| Formula | Symmetry | System | measured | Method | Remark | Result |
|---|---|---|---|---|---|---|
| HfZr2Cu | P4/mmm | (110) surface, 8.9 Å film | - | HSE06 | - | computed VBM–CBM gap 0.00 eV |
| β′-molybdenum trioxide | - | Hf$_{\mathrm{Mo}}$ (site 2 of 2), 1 out of 8 | - | PBEsol | doubtful: the moment doesn't fit the electron count, so bands are partly filled on this k-mesh | net spin magnetisation per cell 1.333 Bohr magnetons; maximum site-projected spin moment 0.145 Bohr magnetons |
| CuK$_{2}$P | Cmcm, No. 63 | P$_{\mathrm{Cu}}^{×}$, supercell size: 32 atoms, reference: pure elements | - | r2SCAN | - | formation enthalpy 0.54 eV |
| Ba$_{3}$CaSr$_{2}$(100) surface | Cmmm, No. 65 | 16.6 Å thick film | - | optB88-vdW | - | work function Φ 2.45 eV |
| CdZn7O8 | P3m1 | neutral O vacancy (site 5 of 8), 64-atom cell | - | r2SCAN | - | mean outward NN displacement Δr around the defect -0.172 Å; maximum atomic displacement in the host lattice 0.323 Å |
| Nb6Mo5Al | Immm | (001) surface, 20.3 Å film | - | HSE06 | doubtful: it includes the strain energy of another functional's geometry | surface energy γ 2.99 J/m² |
| C$_{3}$Nb$_{2}$TaTi(11$\bar{2}$0) surface | R3m, No. 160 | 7.8 Å thick film | - | PBEsol | - | near-Fermi-level density of states (DOS, window half-width ≈ 0.2 eV) 0.628 states/eV per atom |
| scandium(III) selenide (Sc$_{2}$Se$_{3}$) | - | Pb$_{\mathrm{Sc}}$ in a sheet, 1 out of 14 | - | r2SCAN+rVV10 | doubtful | ionisation energy 6.52 eV |
| Ti2MnPt2PdAl2 | P-4m2 | neutral Al vacancy, 32-atom cell, from the pure elements | - | r2SCAN | doubtful: it includes the strain energy of another functional's geometry | formation enthalpy 2.58 eV |
| BaMg9Al3 | C2/m | Ag substituting for Mg (10-fold site), 1 in 36 | - | PBEsol | - | substitution energy -0.59 eV |
| Se$_{5}$Sn | C2/m, No. 12 | 2D sheet, number of layers: 1 | - | LDA | - | electron affinity χ 5.47 eV |
| In$_{4}$La$_{3}$Y | P4/mmm, No. 123 | - | - | r2SCAN | - | near-Fermi-level density of states (DOS, window half-width ≈ 0.4 eV) 0.614 states/eV per atom |
| cubic Y2O3 | Ia-3 | W substituting for Y (site 2 of 2), 1 in 16 | - | vdW-DF-cx | - | net spin magnetisation per cell 3 Bohr magnetons |
| AlPd$_{2}$Pt$_{13}$ | Amm2, No. 38 | dopant pair: middle | - | r2SCAN | doubtful | pair interaction energy E$_{int}$ (negative values indicate attraction) 0.414 eV |
| Ca3CrN3 | Cmcm | (001) surface, 10.0 Å film | - | PBEsol | - | surface energy γ 0.85 J/m² |
| Rh$_{5}$Ta$_{4}$(100) surface | I4/mmm, No. 139 | 16.8 Å thick film | - | HISS | - | work function Φ 4.44 eV |
| ordered Sr$_{0.5}$Ca$_{0.5}$S | I4$_{1}$/amd, No. 141 | - | - | PBEsol | - | elastic stiffness c33 132.1 GPa; elastic stiffness c44 29.14 GPa; maximum zone-centre phonon frequency ω$_{max}$ of the modelled cell 240.4 cm-1; Poisson's ratio ν$_{H}$ in the Hill approximation 0.231; polycrystalline longitudinal elastic wave velocity v$_{l}$ 5.749 km/s; transverse sound velocity v$_{t}$ of the polycrystalline aggregate 3.402 km/s |
| AlBBaF$_{2}$O$_{3}$ | P$\bar{6}$2c, No. 190 | P$_{\mathrm{O}}$, 1 out of 18 | undoped AlBBaF2O3 (P-62c): optical gap = 7.52 eV (UV absorption edge) | optPBE-vdW | - | computed largest energy gap near the Fermi level 3.151 eV; computed energy gap between occupied and unoccupied states 1.063 eV |
| orthorhombic CuO$_{2}$Sr | - | Ag$_{\mathrm{Sr}}$, 1 out of 8 | - | BEEF-vdW | - | near-Fermi-level density of states (DOS, window half-width ≈ 0.4 eV) 0.174 states/eV per atom |
| Mg$_{9}$Sr$_{3}$Zn$_{2}$ | Immm, No. 71 | - | - | vdW-DF3-opt1 | - | near-Fermi-level density of states (DOS, window half-width ≈ 0.4 eV) 0.605 states/eV per atom |
| AlHfNTi$_{2}$ | Cmcm, No. 63 | B$_{\mathrm{i}}^{×}$, supercell size: 30 atoms, reference: pure elements | - | HSE06 | doubtful: it includes the strain energy of another functional's geometry | formation enthalpy 0.67 eV |
| CoScSn$_{4}$ | Fmmm, No. 69 | V$_{\mathrm{Sn}}^{×}$ (site 1 of 2), periodic cell with 24 atoms | - | vdW-DF2 | - | near-Fermi-level density of states (DOS, window half-width ≈ 0.4 eV) 0.614 states/eV per atom |
| CrCo5As | P4/mmm | neutral Cr vacancy, 28-atom cell | - | PBEsol | doubtful | mean outward NN displacement Δr around the defect -0.051 Å; maximum atomic displacement in the host lattice 0.091 Å |
| Al$_{2}$Co$_{3}$Mo$_{3}$(10$\bar{1}$0) surface | R32, No. 155 | 8.0 Å thick film | - | HSE12s | - | work function Φ 4.27 eV |
| rock-salt NbC | Fm-3m | Ce substituting for Nb, 1 in 16 | - | mBEEF | - | near-Fermi-level density of states (DOS, window half-width ≈ 0.4 eV) 0.360 states/eV per atom |
| Au$_{5}$GaSr(100) surface | I$\bar{4}$m2, No. 119 | 10.7 Å thick film | - | LDA | - | near-Fermi-level density of states (DOS, window half-width ≈ 0.2 eV) 0.313 states/eV per atom |
| NbS$_{8}$Sn$_{3}$ | P3m1, No. 156 | I$_{\mathrm{S}}$ (site 3 of 8), 1 out of 24 | - | HSE06+D3(BJ) | doubtful: the cells may differ in a second way, such as a distortion that only some of them made, so their differences needn't come from the stated change | substitution energy 0.93 eV |
| RhTa$_{8}$ | - | slab cut parallel to the (110) plane, approx. thickness 14 Å, V instead of the outermost Ta | - | HSE06 | doubtful | work function Φ 3.24 eV |
| Au$_{2}$CaMg$_{4}$(001) surface | P4$_{2}$/mnm, No. 136 | 11.1 Å thick film | - | vdW-DF-cx | - | work function Φ 3.14 eV |
| MgPb$_{2}$SSe$_{2}$ | P3m1, No. 156 | - | - | SCAN+rVV10 | - | direction-averaged hole mass m$_{h}$ (harmonic mean) 0.220 m_0 |
| As$_{3}$SnZn$_{2}$ | Cc, No. 9 | - | - | r2SCAN | - | near-Fermi-level density of states (DOS, window half-width ≈ 0.4 eV) 0.381 states/eV per atom |
| Ba$_{4}$FN$_{2}$ | R$\bar{3}$m, No. 166 | O$_{\mathrm{N}}$, 1 out of 8 | - | r2SCAN | - | near-Fermi-level density of states (DOS, window half-width ≈ 0.4 eV) 0.292 states/eV per atom |